Simulation summary

[r²SCAN] PrWN₃ [R3c]: average volume per atom = 12.8 Å^3/atom
[r2SCAN+U+rVV10] Y₂Mo₂O₇ [I4₁/a]: average volume per atom = 12.3 Å^3/atom; vs experimental value: Y2Mo2O7 (Fd-3m): volume 12.17 Å³/atom (diffraction)